DFT results

* zinc-blende SiGe (F-43m), phosphorus-on-germanium substitution, 1 of 16 replaced: GGA-PBEsol substitution energy 0.4 eV
* wolframite-type scandium orthotantalate: GGA-PBEsol theoretical electronic band gap 4.1 eV
* orthorhombic SnSiO4 (Cmmm), biaxially strained by +1% in the (001) plane (tetragonal {001}): GGA-PBE theoretical largest energy gap near the Fermi level 2.022 eV, theoretical occupied-unoccupied gap 2.022 eV
* body-centered cubic gold, magnesium at a substitutional site, 1 of 32 replaced: SevenNet-l3i5 (machine-learned potential) substitution energy -1.6 eV
* (11-20)-oriented rhombohedral BaSrPI surface (R3m), 4.6-Å-thick slab: MACE-MPA-0 (machine-learned potential) surface energy σ 0.4 J/m^2
* monoclinic Sn2GeSiO8 (C2), neutral lithium interstitial defect, 24-atom host supercell, chemical potentials taken from the elemental phases: LDA (remark: doubtful: it includes the strain energy of another functional's geometry) E_f -0.6 eV
* orthorhombic Ta2NbMoCo12 (Imm2): MACE-MPA-0 (machine-learned potential) atomic volume 12 Å3/atom
* α-sodium iridate: LDA density of states within about 0.4 eV of the Fermi energy 0.547 states/eV per atom, spin polarization around the Fermi energy -23.46 %, maximum atom-resolved spin moment 0.434 μ_B; vs experiment: ordered moment = 0.22 μB (for Ir, zigzag order, neutron diffraction)
* (010)-oriented orthorhombic In3P2Sb surface (Imm2), 13.1-Å-thick slab: HSE ionization potential 5.0 eV
* ZrTiO4 (Pmma), (100) surface, 5.8 Å film: r²SCAN0 conduction band minimum below the vacuum level 3.2 eV
* Ge (germanium): MACE-MPA-0 (machine-learned potential) atomic volume 23 Å3/atom; vs experiment: volume = 22.64 Å³/atom (298 K, diffraction)
* monoclinic Zr3Ti2N5 (C2/m): GGA-PBE density of states within about 0.2 eV of the Fermi energy 0.411 states/eV per atom
* (110)-oriented tetragonal HfTiC2 surface (P4/mmm), 4.5-Å-thick slab: GGA-PBEsol density of states within about 0.2 eV of the Fermi energy 0.131 states/eV per atom
* (010)-oriented monoclinic VMo2GeSi5 surface (Cm), 9.0-Å-thick slab: r²SCAN (remark: doubtful) vacuum work function 4.2 eV
* trigonal InGa2As2Sb (P3m1), neutral indium on the arsenic site (next to 1 Ga and 3 In), 24-atom host supercell, chemical potentials taken from the elemental phases: PBE+D3(BJ) (remark: doubtful: it includes the strain energy of another functional's geometry) E_f 1.9 eV
* (11-20)-oriented trigonal MnFeTe2 surface (P-3m1), 8.3-Å-thick slab: GGA-PBE vacuum work function 4.5 eV
* monoclinic Cd2SSe (Cm): HSE06@PBE theoretical electronic band gap 1.7 eV
* AlSb (aluminium antimonide), film with its surfaces parallel to the (110) planes, roughly 9 Å in thickness, outermost Sb sites occupied by P: GGA-PBEsol conduction band minimum below the vacuum level 4.4 eV
* (10-10)-oriented hexagonal InSn surface (P6_3/mmc), 12.0-Å-thick slab: GGA-PBE vacuum work function 3.9 eV
* WMo3N4 (P-3m1), Ti substituting for W, 1 in 4: PET-MAD-S 1.6 (machine-learned potential) substitution energy -3.4 eV
* (100)-oriented orthorhombic GeSiO4 surface (Cmmm), 12.1-Å-thick slab: r²SCAN ionization potential 8.4 eV
* (001)-oriented B1 indium(III) nitride surface, 9.4-Å-thick slab: LDA (remark: doubtful) density of states within about 0.2 eV of the Fermi energy 0.121 states/eV per atom
* Ga2AlAsSb2 (Cm), neutral Ga vacancy (site 3 of 4), 36-atom cell, from the pure elements: GGA-PBE (remark: doubtful) E_f 2.2 eV
* 4H-Cu (P63/mmc), (0001) surface, 6.2 Å film: MS2 (remark: doubtful) density of states within about 0.2 eV of the Fermi energy 0.348 states/eV per atom